Calculated properties

Within PBEsol+D3, the (10-10) surface of wurtzite InAs [P63mc] (14.9 Å film) is found to have an ionization potential of 4.8 eV. In experiments on InAs (F-43m), the ionisation energy is 5.3 eV (photoemission threshold).

A two-dimensional crystal of AlCuSb$_{4}$Te$_{8}$ [C2/m] (layer count 2) was studied in rev-vdW-DF2, where its ionization potential equals 3.6 eV.

Within DFT (r2SCAN), a two-dimensional crystal of Se$_{2}$Zr is found to have an ionization potential of 5.9 eV.

Within HSE06@PBE, the (0001) surface of beta-Si3N4 [P63/m] (5.9 Å film) is found to have an ionization potential of 7.0 eV.

Within DFT (LDA), the (100) surface of Zn5S4Te [I-4m2] (7.8 Å film) is found to have an ionization potential of 5.2 eV.

The (11$\bar{2}$0) facet of ordered CdSe$_{0.5}$Te$_{0.5}$ [R3m] (t$_{film}$ = 4.5 Å) was studied in DFT-PBEsol, where its ionization potential equals 5.5 eV.

Within hybrid DFT (HSE06), the (11$\bar{2}$0) facet of ordered In$_{0.2}$Ga$_{0.6}$Al$_{0.2}$P [R3m] (t$_{film}$ = 7.8 Å) is found to have an ionization potential of 5.9 eV.

Within HSE06@PBE, a two-dimensional crystal of Br$_{2}$Pb [Cmce] (1 monolayer) is found to have an ionization potential of 7.6 eV.

The (11$\bar{2}$0) facet of ordered Sn$_{0.5}$Ge$_{0.25}$Si$_{0.25}$ [P3m1] (H-passivated thin film, t = 4.3 Å) was studied in DFT-PBEsol, where its ionization potential equals 5.3 eV.

A two-dimensional crystal of ordered Zr$_{0.75}$Ti$_{0.25}$Se$_{2}$ [Pmm2] (layer count 2) was studied in HSE03 (remark: doubtful), where its ionization potential equals 6.1 eV.

Within PBE+D3(BJ), the (110) facet of cubic AlAs (t$_{film}$ = 12.2 Å) is found to have an ionization potential of 5.3 eV. Experiment gives AlAs (F-43m) an ionisation energy of 6 eV.

The (11$\bar{2}$0) facet of N$_{2}$SiZn [R$\bar{3}$m] (t$_{film}$ = 7.1 Å) was studied in revPBE+D3(BJ) (remark: doubtful: the cell's symmetry or starting geometry may have kept it from a lower structure), where its ionization potential equals 4.2 eV.

The (11$\bar{2}$0) facet of ordered HgS$_{0.2}$Se$_{0.8}$ [R3m] (t$_{film}$ = 8.6 Å) was studied in DFT-PBEsol, where its ionization potential equals 5.3 eV.

Within PBE+D3(BJ), the (11-20) surface of InGaPSb [P3m1] (8.5 Å film) is found to have an ionization potential of 4.7 eV.

Within DFT (r2SCAN), a two-dimensional crystal of ordered Hf$_{0.5}$Zr$_{0.5}$S$_{2}$ is found to have an ionization potential of 6.7 eV.

The (010) facet of monoclinic O$_{2}$Zr (t$_{film}$ = 10.4 Å) was studied in DFT-PBE, where its ionization potential equals 3.6 eV.

A two-dimensional crystal of ordered GaSe$_{0.5}$S$_{0.5}$ was studied in DFT-PBEsol (remark: doubtful), where its ionization potential equals 6.1 eV.

Within DFT (r2SCAN), a two-dimensional crystal of Hf$_{3}$SSe$_{5}$ is found to have an ionization potential of 6.7 eV.

The (10$\bar{1}$0) facet of wurtzite OZn (t$_{film}$ = 5.7 Å) was studied in optB88-vdW, where its ionization potential equals 6.0 eV. Measurements on it find an ionisation energy of 7.82 eV ((10-10) face).

The (11$\bar{2}$0) facet of BGaP$_{2}$ [P3m1] (t$_{film}$ = 7.0 Å) was studied in PBE+D3(BJ), where its ionization potential equals 5.1 eV.

A two-dimensional crystal of ordered CdBr$_{1.5}$Cl$_{0.5}$ was studied in DFT (LDA), where its ionization potential equals 7.3 eV.

Within hybrid DFT (HSE06), a (100) surface slab of Ga$_{2}$O$_{3}$ (thickness ≈ 12 Å, In substituted for the outermost Ga) is found to have an ionization potential of 7.8 eV.

A two-dimensional crystal of ordered GeTe$_{0.5}$Se$_{0.5}$ was studied in DFT-PBE, where its ionization potential equals 4.3 eV.

A (11-20) film of InGaN2 (about 8 Å thick (on the ordered crystal's own axes), with Bi for the outermost In) was studied in HSE06@PBE, where its ionization potential equals 5.4 eV.